SrRh2P2 (I4/mmm): calculated and measured properties

Lattice constant a
- calculated, GGA-PBEsol: 3.908 Å
- calculated, r²SCAN: 3.927 Å
- calculated, GGA-PBE: 3.96 Å
- lab: 3.937 Å (single crystal, 297.9 K, single-crystal X-ray diffraction)

Lattice constant c
- calculated, GGA-PBE: 11.9 Å
- calculated, GGA-PBEsol: 11.68 Å
- calculated, r²SCAN: 11.95 Å
- lab: 11.715 Å (single crystal, 297.9 K, single-crystal X-ray diffraction)